{"compound": "Cs8CmO6", "space_group": "P-1", "method": "r²SCAN+rVV10", "effective mass of holes within the layers [m_0]": 25, "density-of-states mass md* for holes [m_0]": 12, "effective density of states at the valence band edge at 300 K [per cm³]": 1e+21, "energy offset ΔE to the next same-spin valence band [eV]": 0.05, "ΔE to VB top of opposite spin [eV]": 0.71}
{"compound": "La4Ni", "space_group": "I4/m", "method": "DFT (r2SCAN)", "reflectivity at 450 nm [%]": 62, "reflectivity at 550 nm [%]": 64, "reflectivity at 633 nm [%]": 63, "reflectivity at 650 nm [%]": 64}
{"compound": "Hg(HF2)2", "space_group": "Fddd", "method": "DFT (r2SCAN)", "conduction-band density-of-states effective mass [m_0]": 0.48, "effective density of states in the conduction band at 300 K [per cm³]": 8.3e+18, "energy distance from the lowest conduction band to the next [eV]": 2.89, "hole effective mass mh* [m_0]": 8.1, "density-of-states mass md* for holes [m_0]": 17, "effective density of states at the valence band edge at 300 K [per cm³]": 1.7e+21}
{"compound": "triclinic H3BO3", "space_group": "P-1", "method": "r²SCAN+rVV10", "minimum hydrogen–oxygen bond distance d_min [angstrom]": 0.99, "minimum boron–oxygen bond distance d_min [angstrom]": 1.37}
{"compound": "tetragonal SrMg2Bi2", "space_group": "I4/mmm", "method": "r²SCAN+rVV10", "average net Bader charge per Sr atom [e]": 1.47, "average net Bader charge per Mg atom [e]": 1.50, "average net Bader charge per Bi atom [e]": -2.24}
{"compound": "trigonal La2YSb3", "space_group": "P-3m1", "method": "r²SCAN+rVV10", "EFG Vzz (La) [×10²¹ V/m²]": 0.33, "ηQ(La)": 0.00, "magnitude of e²qQ/h at the La site [MHz]": 1.63, "maximum lanthanum nuclear quadrupole resonance (NQR) frequency [MHz]": 0.350, "EFG Vzz (Y) [×10²¹ V/m²]": -0.21, "ηQ(Y)": 0.00}
{"compound": "triclinic NiPt", "space_group": "P1", "method": "DFT (r2SCAN)", "E_f [eV per atom]": -0.08, "lab value": "NiPt (P4/mmm): formation enthalpy -0.096 eV/atom (298 K, calorimetry)"}
{"compound": "orthorhombic CsMgSbTe3", "space_group": "Cmc21", "method": "r²SCAN+rVV10", "hole effective mass along a [m_0]": 0.29, "hole eff. mass (c direction) [m_0]": 0.55, "mh* along b [m_0]": 0.84}
{"compound": "C2H8CuMoN2O4", "space_group": "P21/c", "method": "r²SCAN+rVV10 shifted to the HSE06 gap", "refractive index at 589 nm nearly normal to the ab plane": 1.78, "refractive index at 589 nm for light polarized at 8° to a": 1.81, "nb(589 nm)": 1.81}
{"compound": "cubic FeCoRuGe", "space_group": "F-43m", "method": "DFT (r2SCAN)", "computed E_CBM − E_VBM in the gapped spin channel [eV]": 0.42}
{"compound": "orthorhombic RbLuSiS4", "space_group": "Pnma", "method": "hybrid DFT (HSE06)", "computed energy gap [eV]": 3.66}
{"compound": "YHgTl", "space_group": "P-3m1", "method": "DFT (r2SCAN)", "average net Bader charge per Y atom [e]": 1.65, "average net Bader charge per Hg atom [e]": -0.88, "average net Bader charge per Tl atom [e]": -0.78}
{"compound": "AgSn2Sb", "space_group": "R-3m", "method": "r²SCAN+rVV10", "avg. Bader vol. (Ag) [Å3]": 22.6, "avg. Bader vol. (Sn) [Å3]": 24.9, "avg. Bader vol. (Sb) [Å3]": 30.5}
{"compound": "orthorhombic K3AsSe4", "space_group": "Pnma", "method": "r²SCAN+rVV10", "hydrostatic pressure coefficient of the energy gap [meV/GPa]": -1.5, "computed derivative of the band gap with respect to ln V [eV]": 0.03, "computed slope of the minimum direct gap vs. ln(V/V0) [eV]": 0.03, "bulk modulus [GPa]": 17.6}
{"compound": "BeSe2O5", "space_group": "P-1", "method": "r²SCAN+rVV10", "cell volume per atom [A^3/atom]": 13.6}
{"compound": "monoclinic Sr3PbBr6Cl2", "space_group": "C2/m", "method": "r²SCAN shifted to the HSE06 gap with spin–orbit coupling", "absorption threshold for vertical transitions at α = 1 μm⁻¹ [eV]": 4.05, "computed offset of the absorption onset above the band gap [eV]": 0.10, "absorption threshold for vertical transitions at α = 10 μm⁻¹ [eV]": 4.13, "α at 589 nm (direct transitions only) [per μm]": 0.00, "η_max of an ideal 0.5 μm thick solar cell (direct transitions only) [%]": 0.0}